First-principles data

DFT-PBEsol run on Heusler MnNi2Sb finished: lattice parameter along the a axis = 5.969 Å, volumetric mass density = 9.185 g/cm3, mean NN distance = 2.585 Å, shortest interatomic contact = 2.585 Å [experiment: a = 6.013 Å (Cu2AlMn type (L21))]
DFT (LDA) run on Mo (Im-3m) finished: lattice parameter along the a axis = 3.110 Å, volumetric mass density = 10.59 g/cm3, mean NN distance = 2.693 Å, shortest interatomic contact = 2.693 Å [experiment: a = 3.146 Å (bcc, 298 K), density 10.3 g/cm³ (drawn)]
DFT-PBEsol run on AlGa3N4 (P3m1), Se at the N position (Se_N) (site 1 of 4), 1 out of 16 finished: lattice parameter along the a axis = 3.214 Å, lattice constant c = 10.51 Å, ⟨dNN⟩ (dopant site, 4-fold coordination) = 2.333 Å, per-atom volume change ΔV/V0 = 5.496 %
DFT-PBE run on C6HfSi5 (Pm), B at the C position (B_C) (site 2 of 6), 1 out of 12 finished: lattice parameter along the a axis = 5.558 Å, lattice constant b = 3.174 Å, lattice constant c = 7.890 Å, ⟨dNN⟩ (dopant site, 4-fold coordination) = 1.999 Å, per-atom volume change ΔV/V0 = 1.888 %
DFT-PBE run on GaN (Cmc21), O at the N position (O_N), doped at 1 in 16, biaxially strained by +1.5% in the (11-20) plane finished: lattice parameter along the a axis = 3.213 Å, lattice constant b = 5.656 Å, lattice constant c = 5.320 Å, ⟨dNN⟩ (dopant site, 4-fold coordination) = 2.066 Å, per-atom volume change ΔV/V0 = 0.686 %
DFT-PBE run on CrSb, (10-10)-oriented film, with a thickness of about 10 Å finished: lattice parameter along the a axis = 4.021 Å, lattice constant b = 5.882 Å, mean NN distance = 2.727 Å, thickness between the outermost atoms = 9.268 Å
DFT-PBEsol run on Al2InP3 (P3m1), Si at the Al position (Si_Al) (site 2 of 2), 1 out of 8 finished: lattice parameter along the a axis = 3.963 Å, lattice constant c = 9.622 Å, ⟨dNN⟩ (dopant site, 4-fold coordination) = 2.327 Å, per-atom volume change ΔV/V0 = -1.002 %
DFT-r2SCAN run on GeSi9 (I-4) finished: lattice parameter along the a axis = 8.632 Å, lattice constant c = 5.460 Å
PBE+D3(BJ) run on GaIn3Se4 (P3m1), P at the Se position (P_Se) (site 1 of 4), 1 out of 16 finished: lattice parameter along the a axis = 3.979 Å, lattice constant c = 16.37 Å, ⟨dNN⟩ (dopant site, 3-fold coordination) = 2.503 Å, per-atom volume change ΔV/V0 = -1.069 %
PBE+D3(BJ) run on HfS2Se2Zr (P3m1), As at the S position (As_S) (next to 3 Hf), 1 out of 8 finished: lattice parameter along the a axis = 3.671 Å, lattice constant c = 11.74 Å, ⟨dNN⟩ (dopant site, 3-fold coordination) = 2.651 Å, per-atom volume change ΔV/V0 = -0.897 %
DFT-PBE run on BiSbTe3, two-dimensional (2D) nanosheet finished: lattice parameter along the a axis = 4.369 Å, lattice constant b = 7.586 Å, thickness between the outermost atoms = 7.525 Å
DFT-PBE run on C4Si2Ta3Ti3 (P3m1) finished: lattice parameter along the a axis = 3.127 Å, lattice constant c = 17.79 Å
DFT-PBEsol run on Cu2O2Sr (I41/amd) finished: lattice parameter along the a axis = 5.419 Å, lattice constant c = 9.779 Å, volumetric mass density = 5.706 g/cm3, mean NN distance = 1.953 Å, average distance between Sr and its 6 nearest neighbours = 2.617 Å [experiment: a = 5.48, c = 9.82 Å, density 5.51 g/cm³ (single crystal, direct density measurement)]
DFT-PBEsol run on O4SiSn (Cmmm) finished: lattice parameter along the a axis = 6.276 Å, lattice constant b = 6.437 Å, lattice constant c = 2.956 Å, volumetric mass density = 5.862 g/cm3, mean NN distance = 1.839 Å, average distance between Sn and its 6 nearest neighbours = 2.040 Å
DFT-PBEsol run on Al4CuRu (P4/mmm) finished: lattice parameter along the a axis = 4.102 Å, lattice constant c = 5.791 Å, volumetric mass density = 4.643 g/cm3, mean NN distance = 2.506 Å, average distance between Ru and its 8 nearest neighbours = 2.504 Å
DFT-r2SCAN run on AsGa3In2Sb4 (Cm) finished: lattice parameter along the a axis = 14.55 Å, lattice constant b = 4.394 Å, lattice constant c = 10.74 Å, angle between the a and c axes of the conventional cell = 119.4 deg
DFT-PBEsol run on WGeSi (I4mm), Zn substituting for Si, 1 in 9 finished: lattice parameter along the a axis = 3.254 Å, lattice constant c = 8.058 Å, ⟨dNN⟩ (dopant site, 10-fold coordination) = 2.680 Å, per-atom volume change ΔV/V0 = 0.386 %
DFT-PBEsol run on MgS4SeZn4 (Cm) finished: lattice parameter along the a axis = 6.673 Å, lattice constant b = 3.852 Å, lattice constant c = 16.06 Å
DFT-PBE run on D022 TiAl3 (I4/mmm) finished: lattice parameter along the a axis = 3.846 Å, lattice constant c = 8.613 Å, volumetric mass density = 3.358 g/cm3, mean NN distance = 2.719 Å, shortest interatomic contact = 2.719 Å [experiment: a = 3.848, c = 8.596 Å, density 3.36 g/cm³]
DFT-PBE run on rocksalt HNa finished: lattice parameter along the a axis = 4.834 Å, volumetric mass density = 1.411 g/cm3, mean NN distance = 2.417 Å, average distance between Na and its 6 nearest neighbours = 2.417 Å [experiment: a = 4.89 Å (rock salt), density 1.396 g/cm³ (rock-salt)]
DFT-PBEsol run on NiPV (F-43m) finished: lattice parameter along the a axis = 5.380 Å, volumetric mass density = 5.999 g/cm3, mean NN distance = 2.329 Å, shortest interatomic contact = 2.329 Å
DFT-PBE run on CGeSi2 (P-4m2) finished: lattice parameter along the a axis = 3.459 Å, lattice constant c = 5.117 Å
DFT-PBE run on rock-salt MnO (Fm-3m) (remark: not the ground state) finished: lattice parameter along the a axis = 4.447 Å, volumetric mass density = 5.359 g/cm3, mean NN distance = 2.223 Å, shortest interatomic contact = 2.223 Å [experiment: a = 4.44 Å (fcc lattice), density 5.39 g/cm³ (single crystal, 298 K)]
DFT-PBEsol run on Al3Ga3N5P (P1) finished: lattice parameter along the a axis = 5.614 Å, lattice constant b = 5.627 Å, lattice constant c = 5.640 Å